DFT results

Crystal	Symmetry	Functional	Atomic volume [Å³/atom]	observed
HfTi$_2$SiO$_8$	C2/m, no. 12	MACE-MPA-0 (machine-learned potential)	10	-
germanium (Ge)	-	SevenNet-l3i5 (machine-learned potential)	24	volume = 22.64 Å³/atom (298 K, diffraction)